wolframite-type GaTaO4 in P2/c, Rh substituting for Ta, 1 in 4 by SCAN+rVV10 → calculated largest Eg near the Fermi energy 1.864 eV, calculated energy separation between the highest filled and lowest empty states 0.000 eV; vs measured: undoped GaTaO4 (P2/c): band gap = 4.61 eV (powder, diffuse reflectance)
HfTa2TiSe8, I_Se center (site 1 of 8) in a sheet, 1 in 32 by DFT-PBEsol → substitution energy -0.1 eV
VPdS2 in P-6m2 by TM (remark: doubtful: it includes the strain energy of another functional's geometry) → formation energy per atom -0.8 eV per atom
InAl2P2As in Cm by MVS (remark: doubtful) → average electron effective mass 0.33 m_0
Ta3B4 in Immm, Pd_Ta center (7-fold site), 1 in 15 by DFT-HSE06 → average DOS within approximately ±0.4 eV of the Fermi level 0.196 states/eV per atom
NiCu, (001) film, about 12 Å thick, with Ag for the outermost Cu by DFT (LDA) → WF 5.2 eV
Nb14ZnSn in P4/mmm, Ta_Nb center (site 1 of 5), 1 in 28 by DFT-HSE06 → substitution energy 0.1 eV
RuPt8(110) in I4/mmm, 17.6 Å film by r2SCAN+SOC → average DOS within approximately ±0.2 eV of the Fermi level 1.525 states/eV per atom
Si4SeS3 in P1 by r2SCAN+rVV10 → average electron effective mass 0.32 m_0
chalcopyrite silver aluminum selenide in I-42d, Ru_Ag center, 1 in 10 by MACE-MPA-0+D3(BJ) (machine-learned potential) → substitution energy 2.6 eV
Ga8N3P3Sb2 in Cm by DFT (LDA) → average DOS within approximately ±0.4 eV of the Fermi level 0.107 states/eV per atom
Mg3GaAlN4 in Cc, V_Ga^0 center, 36-atom cell by optB86b-vdW (remark: doubtful) → net spin magnetic moment per cell 2.925 μB
Zn5Cd3S8 in Cm by DFT-PBEsol → formation energy per atom -0.7 eV per atom
Pb4SSeTe2 in C2/m, (010) surface, 11.0 Å film by DFT-PBEsol → calculated E_gap 0.2 eV
Ruddlesden-Popper Ba2ZrO4, Si_O center (next to 1 Zr), 1 in 20 by DFT-r2SCAN → substitution energy 8.8 eV
Co2Pd in P-62m, neutral Pd vacancy, 36-atom cell, Pd-rich by MACE-MPA-0 (machine-learned potential) → E_form 1.5 eV
SnB2TiO6 in R-3, Zr substituting for Ti, 1 in 4 by DFT-PBEsol (remark: doubtful: the cell isn't fully relaxed) → substitution energy -0.9 eV
CaPtN in P42/mmc, N_i^0 center, 24-atom cell by DFT-HSE06 → average DOS within approximately ±0.4 eV of the Fermi level 0.260 states/eV per atom
ZrAgAl(001) in Cmcm, 10.8 Å film by PET-OMAD-S (machine-learned potential) → surface energy per unit area 1.5 J/m^2
BaLa2Pt(11-20) in R-3m, 4.2 Å film by r2SCAN+SOC → average DOS within approximately ±0.2 eV of the Fermi level 1.521 states/eV per atom
Ag7Sn in Fm-3m, C_i^0 center, 32-atom cell, Ag-rich by DFT-PBEsol → E_form 4.0 eV
In4GaAs3Sb2 in Cm by PET-OMAD-S+D3(BJ) (machine-learned potential) → Debye temperature (elastic) 219.9 K
Ba2Au4AgSi3 in P-4m2, V_Ba^0 center, 30-atom cell, from the pure elements by DFT-PBEsol → E_form 3.6 eV
Sc3InAl3N7 in Cm, V_N^0 center (site 1 of 7), 42-atom cell, from the pure elements by DFT-r2SCAN → E_form 3.8 eV